Computed values

* Sn6SSeTe4 (P3m1): DFT-LDA volume 28.4 Å³/atom
* orthorhombic magnesium metasilicate perovskite: r2SCAN+D3(BJ)-ATM volume 8.1 Å³/atom; vs measured: volume 8.14 Å³/atom (298 K, diffraction)
* ordered Ge$_{0.25}$Si$_{0.75}$ (Cm): HSE volume 20.7 Å³/atom
* In3Al2P2Bi3 (R3m): r²SCAN volume 30.6 Å³/atom
* Ba$_2$SrMg$_2$As$_4$ (C2/m): GAM volume 30.1 Å³/atom
* TaNb$_2$Mo$_2$Rh (I4mm), at 8 GPa: r2SCAN+SOC volume 15.9 Å³/atom
* YRhPdZn (F$\bar{4}$3m): GGA-PBEsol volume 16.5 Å³/atom
* ordered CdSe$_{0.8}$Te$_{0.2}$ (I4/mmm): PET-MAD-S 1.6 (machine-learned potential) volume 24.1 Å³/atom
* V$_2$WO$_8$ (Cm): MACE-MPA-0 (machine-learned potential) volume 13.5 Å³/atom
* Ag2Al2STeSe2 (C2): PET-MAD-S 1.6 (machine-learned potential) volume 25.1 Å³/atom
* Al$_4$AsN$_3$ (P3m1): DFT-LDA volume 12.9 Å³/atom
* RbLiCdF$_6$ (P312): r2SCAN+SOC volume 16.9 Å³/atom
* potassium niobium oxide (P4mm), +1% uniaxial strain along [001]: r²SCAN volume 13.1 Å³/atom; vs measured: unstrained KNbO3 (P4mm): volume 12.98 Å³/atom (diffraction)
* strontium nitride hydride (P$\bar{3}$m1): MACE-MPA-0 (machine-learned potential) volume 20.6 Å³/atom
* AgRu7 (P4/mmm): SevenNet-0 (machine-learned potential) volume 14.5 Å³/atom
* CsZnAs (P6$_3$/mmc): WC volume 29.9 Å³/atom